{"compound": "PtAg2Ga8", "space_group": "C2/m", "method": "r2SCAN", "volume per atom [Å³ per atom]": 17.9}
{"compound": "Ir2Ga", "space_group": "Cmc21", "method": "r2SCAN", "L*": 82, "colour parameter a*": 1, "b* coordinate in CIELAB colour space": 3, "chroma (C*ab)": 3}
{"compound": "Rb2Ce2ScS6", "space_group": "C2/m", "method": "r2SCAN+rVV10", "transport spin polarisation [%]": 100}
{"compound": "YAlS3", "space_group": "R-3", "method": "r2SCAN+SOC", "SOC-induced valence-band spin splitting [meV]": 0.00, "valence-band spin-splitting coefficient α [eV Å]": 0.00, "spin splitting ΔCB [meV]": 0.00, "conduction-band spin-splitting coefficient α [eV Å]": 0.00}
{"compound": "RbCuHgF6", "space_group": "Imma", "method": "r2SCAN", "energy separation to the next valence band of the same spin [eV]": 0.37}
{"compound": "ScFe6Al6", "space_group": "Immm", "method": "r2SCAN", "avg. Bader charge (Sc) [e]": 1.52, "avg. Bader charge (Fe) [e]": -1.31, "avg. Bader charge (Al) [e]": 1.05}
{"compound": "RbKPb2Bi2", "space_group": "Imm2", "method": "r2SCAN+rVV10", "imaginary part of the interband dielectric function at 0.5 eV": 8.3, "imaginary part of the interband dielectric function at 0.75 eV": 13, "imaginary part of the interband dielectric function at 1 eV": 38, "imaginary part of the interband dielectric function at 1.25 eV": 66, "imaginary part of the interband dielectric function at 1.5 eV": 36, "imaginary part of the interband dielectric function at 2 eV": 13}
{"compound": "LaNiC2", "space_group": "Cc", "method": "r2SCAN", "volume per atom [Å³ per atom]": 13.8}
{"compound": "In2TiF8", "space_group": "C2/m", "method": "r2SCAN+U+rVV10", "n(In 5s) per atom summed over filled states": 0.9, "barycentre of the filled part of the In 5s band referenced to the valence band edge Ev [eV]": -3.70, "n(In 5p) per atom summed over filled states": 0.7, "barycentre of the filled part of the In 5p band referenced to the valence band edge Ev [eV]": -3.77, "n(Ti 3d) per atom summed over filled states": 1.7, "barycentre of the filled part of the Ti 3d band referenced to the valence band edge Ev [eV]": -5.11}
{"compound": "Ba2AlSbS5", "space_group": "Pnma", "method": "HSE06", "theoretical lowest direct bandgap [eV]": 3.52, "theoretical band gap including spin-orbit coupling [eV]": 3.27, "theoretical minimum vertical band gap in the presence of SOC [eV]": 3.45, "experimental value": "band gap = 2.57 eV (powder, 295 K, diffuse reflectance)"}
{"compound": "Sr2Ga3Si", "space_group": "Fmmm", "method": "r2SCAN", "unscreened free-carrier plasma energy ħω_p [eV]": 2.50, "smallest eigenvalue of the unscreened plasma frequency tensor [eV]": 2.18, "first (lowest) plasmon energy [eV]": 12.33, "solar-weighted absorptance of an optically thick sample [%]": 57, "visible light transmission (VLT) through a 10 nm film [%]": 22, "width of the energy range where the principal components of Re ε differ in sign [eV]": 0.00}
{"compound": "NaV5S8", "space_group": "Cm", "method": "r2SCAN shifted to the HSE06 gap", "refractive index along the b axis at 589 nm": 3.09, "refractive index n for 589 nm light polarised at 8° to the c axis": 3.37, "refractive index n for 589 nm light polarised nearly normal to the b–c plane": 3.85}
{"compound": "Ca3Y9Al18CrSiO48", "space_group": "P1", "method": "r2SCAN+U", "Vzz(Cr) [×10²¹ V/m²]": -8.96, "EFG asymmetry (Cr)": 0.33, "Cr quadrupolar coupling magnitude [MHz]": 32.5, "max. NQR freq. (Cr) [MHz]": 16.5, "Vzz(Si) [×10²¹ V/m²]": 1.34, "EFG asymmetry (Si)": 0.96}
{"compound": "Mg3MnN3", "space_group": "P63/mmc", "method": "r2SCAN shifted to the HSE06 gap", "theoretical absorption onset energy minus bandgap [eV]": 0.00, "photon energy at which the direct absorption coefficient reaches 10 μm⁻¹ [eV]": 1.71, "direct optical absorption coefficient α at λ = 589 nm [per μm]": 15, "photovoltaic efficiency limit of a 0.5 μm film from direct optical transitions [%]": 29.5}
{"compound": "Y2O2(SeO4)", "space_group": "I41/acd", "method": "r2SCAN", "volume per atom [Å³ per atom]": 12.6}
{"compound": "K2PaTiTe4", "space_group": "P2/m", "method": "r2SCAN+rVV10", "total magnetic moment per atom [μB per atom]": 0.00}
{"compound": "Pa2ClF8", "space_group": "C2/m", "method": "r2SCAN", "total magnetic moment per atom [μB per atom]": 0.09}
{"compound": "WMo2", "space_group": "Cmmm", "method": "r2SCAN", "imaginary part of the interband dielectric function at 0.5 eV": 53, "imaginary part of the interband dielectric function at 0.75 eV": 32, "imaginary part of the interband dielectric function at 1 eV": 25, "imaginary part of the interband dielectric function at 1.25 eV": 20, "imaginary part of the interband dielectric function at 1.5 eV": 22, "imaginary part of the interband dielectric function at 2 eV": 26}
{"compound": "Pd4CuAg4", "space_group": "I4/mmm", "method": "r2SCAN", "maximum ρλ over the transport axes [×10⁻¹⁶ Ω m²]": 12.7}
{"compound": "Na2VF6", "space_group": "C2/m", "method": "r2SCAN+U shifted to the HSE06 gap", "photon energy at which the direct absorption coefficient reaches 1 μm⁻¹ [eV]": 3.46, "theoretical absorption onset energy minus bandgap [eV]": 0.18, "photon energy at which the direct absorption coefficient reaches 10 μm⁻¹ [eV]": 6.08, "direct optical absorption coefficient α at λ = 589 nm [per μm]": 0.00, "photovoltaic efficiency limit of a 0.5 μm film from direct optical transitions [%]": 0.6}
{"compound": "UIrGe", "space_group": "Pnma", "method": "r2SCAN", "n(U 6d) per atom summed over filled states": 2.8, "centroid of the occupied U 6d PDOS (EF = 0) [eV]": -3.39, "n(U 5f) per atom summed over filled states": 2.9, "centroid of the occupied U 5f PDOS (EF = 0) [eV]": -0.99, "n(Ir 5d) per atom summed over filled states": 7.8, "centroid of the occupied Ir 5d PDOS (EF = 0) [eV]": -3.25}
{"compound": "Ca3Au7Sn4", "space_group": "Imm2", "method": "r2SCAN", "plasma frequency [eV]": 3.81, "square root of the mean-square Fermi velocity [×10⁵ m/s]": 5.95, "resistivity–mean free path product (ρλ) [×10⁻¹⁶ Ω m²]": 22.2, "lowest plasma frequency ωp [eV]": 3.03, "maximum plasma energy ħω_p [eV]": 4.66, "ρ0λ along the best axis [×10⁻¹⁶ Ω m²]": 16.1}
{"compound": "CaLuCuTe3", "space_group": "P21/m", "method": "r2SCAN+rVV10", "barycentre of the filled part of the Te 5s band referenced to the valence band edge Ev [eV]": -11.31, "n(Te 5p) per atom summed over filled states": 4.8, "barycentre of the filled part of the Te 5p band referenced to the valence band edge Ev [eV]": -2.87}
{"compound": "Cs2PbCd2Te4", "space_group": "C2/m", "method": "r2SCAN shifted to the HSE06 gap+SOC", "refractive index n (λ → ∞)": 2.71, "high-frequency dielectric constant": 7.33, "index of refraction n for 589 nm light": 3.22, "long-wavelength birefringence": 0.129, "birefringence (λ = 589 nm)": 0.236, "photon energy at which the direct absorption coefficient reaches 1 μm⁻¹ [eV]": 1.89}
{"compound": "SrZn2O3", "space_group": "Immm", "method": "r2SCAN shifted to the HSE06 gap", "refractive index n (λ → ∞)": 1.95, "high-frequency dielectric constant": 3.79, "index of refraction n for 589 nm light": 1.99, "long-wavelength birefringence": 0.035, "birefringence (λ = 589 nm)": 0.037, "Abbe no.": 29}
{"compound": "Mg8Ga2Ge", "space_group": "C2/m", "method": "r2SCAN", "imaginary part of the interband dielectric function at 0.5 eV": 49, "imaginary part of the interband dielectric function at 0.75 eV": 42, "imaginary part of the interband dielectric function at 1 eV": 38, "imaginary part of the interband dielectric function at 1.25 eV": 38, "imaginary part of the interband dielectric function at 1.5 eV": 42, "imaginary part of the interband dielectric function at 2 eV": 35}
{"compound": "BaYAgTe2S", "space_group": "Cmcm", "method": "r2SCAN+rVV10", "hole effective mass along the a axis [m₀]": 0.31, "mh* (∥ b) [m₀]": 0.60, "hole effective mass along the c axis [m₀]": 1.7}
{"compound": "Cs2ZrCl6", "space_group": "Fm-3m", "method": "r2SCAN+rVV10", "avg. Bader charge (Cs) [e]": 0.88, "avg. Bader charge (Zr) [e]": 2.45, "avg. Bader charge (Cl) [e]": -0.70}
{"compound": "BaCr(PO4)2", "space_group": "P-3", "method": "HSE06", "theoretical band gap Eg [eV]": 2.00}
{"compound": "Li2PbO3", "space_group": "C2/c", "method": "r2SCAN", "energy above hull (E_hull) [meV per atom]": 9, "cohesive energy [eV per atom]": 3.99, "density [g/cm³]": 6.88, "formation energy with SOC [eV per atom]": -1.535}
{"compound": "NiIr5", "space_group": "Pmmn", "method": "r2SCAN", "avg. Bader charge (Ni) [e]": 0.34, "avg. Bader charge (Ir) [e]": -0.07}
{"compound": "Ta2CoIrGe2", "space_group": "Pm", "method": "r2SCAN", "mh* (∥ b) [m₀]": 0.88, "hole effective mass along the a axis [m₀]": 0.93, "hole effective mass perpendicular to the ab plane [m₀]": 7.5}